DFT results

Si3CSn2 [Imm2] by HSE06 → density of states within about 0.2 eV of the Fermi level 0.058 states/eV per atom, shear modulus (Hill average) 53.34 GPa, Young's modulus (Hill average) 133.7 GPa, Poisson's ratio (Hill average) 0.253, Vickers hardness (empirical estimate) 8.054 GPa, longitudinal speed of sound in a polycrystal 5.986 km/s
ZnIn2SiO6 [R-3] by LDA (remark: doubtful: it includes the strain energy of another functional's geometry) → energy of formation -2.16 eV per atom
CaScAg₂Pb₂ [P-3m1, No. 164], same cell size and shape as CaScCu₂Pb₂ by r2SCAN → mean distance to the nearest neighbour 2.830 Å, mean distance from the Ag site to its 7 nearest neighbours 2.834 Å
Hf₂PdIn [P4/mmm, No. 123] by HSE06 → density of states within about 0.2 eV of the Fermi level 0.608 states/eV per atom, mean Fermi velocity 4.454 10⁵ m/s, shear modulus (Hill average) 38.04 GPa, Young's modulus (Hill average) 103.2 GPa, elastic constant C11 140.7 GPa, elastic constant C12 106.9 GPa
Cu₂CdGeSe₃Te [Cm, No. 8], under uniaxial strain of +1% in the [010] direction by vdW-DF3-opt2 → volume 24.6 Å³ per atom
LuNiGa [P-6m2, No. 187] by PBEsol → energy of formation -0.60 eV per atom
Li3Ti3Ir3Sn2Si [Imm2] by r²SCAN+D3(BJ)-ATM (remark: doubtful) → mean electron mass 0.91 electron masses
ordered Si₀.₅Ge₀.₅ [P3m1, No. 156], (0001)-plane biaxial strain: +4.5%, cell clamped out of plane by PBEsol (remark: without LO-TO splitting) → top optical phonon 377 cm⁻¹ [measured: Si0.5Ge0.5 (diamond-type random alloy, Fd-3m): highest zone-centre phonon = 490 cm⁻¹ (film, 300 K, Raman scattering)]
Ti₂V₃CN₄ [P-6m2, No. 187] by MS-PBEl → volume 9.3 Å³ per atom
SrMg₂Sb₂O₈ [R-3, No. 148] by MACE-MPA-0 (machine-learned potential) → energy of formation -2.10 eV per atom
Ti₃WC₃N [R3m, No. 160] by PBEsol → energy of formation -0.98 eV per atom
Sc₃As₂S [Immm, No. 71] by vdW-DF-cx (remark: doubtful: the average over energy may be far from the value at the Fermi level itself, and can even change the other way) → density of states within about 0.2 eV of the Fermi level 0.309 states/eV per atom
BAl₃P₃As [Pm, No. 6] by r2SCAN (remark: doubtful) → mean electron mass 0.30 electron masses
CsKAuBi [Ama2, No. 40] by HSE06 → transverse speed of sound in a polycrystal 0.905 km/s, elastic Debye temperature 87.60 K
AlB₃N₄ [P-4m2, No. 115], biaxial ε∥ = +3.6%, (001) plane by GFN1-xTB (tight binding) → energy relative to the unstrained cell 31.27 meV/atom, mean in-plane stress, positive in tension 18.39 GPa
ordered Cd₀.₅Mg₀.₅S₀.₅Te₀.₅ [Pmm2, No. 25], (100)-plane biaxial strain: -2.25%, cell clamped out of plane by mBJ → theoretical smallest direct gap 2.046 eV
layered hexagonal MgMoN₂ by LDA → mean electronic relative permittivity 11.60, long-wavelength refractive index (mean over directions) 3.406
Ag₂CdSiSe₂Te₂ [Fmm2, No. 42] by PBEsol → lattice constant a 8.436 Å, lattice constant b 8.682 Å, lattice constant c 12.09 Å, density 5.772 g/cm³, mean distance to the nearest neighbour 2.489 Å
ordered Ge₀.₅Si₀.₅O₂ [P222₁, No. 17] by HSE12 → theoretical smallest direct gap 7.184 eV
NaCl-type zirconium monophosphide by PET-OMAD-S (machine-learned potential) → volume 17.9 Å³ per atom [measured: volume = 18.30 Å³/atom (diffraction)]
Ca₆Se₃O₂ [C2/m, No. 12], biaxial ε∥ = -0.5%, (001) plane by r2SCAN (remark: without LO-TO splitting) → top optical phonon 314 cm⁻¹
ordered BeTe₀.₇₅Se₀.₂₅ [Amm2, No. 38], (010)-plane biaxial strain: +3%, cell clamped out of plane by HISS (remark: without LO-TO splitting) → top optical phonon 508 cm⁻¹
Ta₅Mo [P2/m, No. 10] by BEEF-vdW → volume 17.9 Å³ per atom
Ba₂TlSbO₆ [I4/m, No. 87], at a pressure of 4 GPa by PET-OMAD-S (machine-learned potential) → lowest optical phonon at the zone centre (negative if imaginary) 45.02 cm⁻¹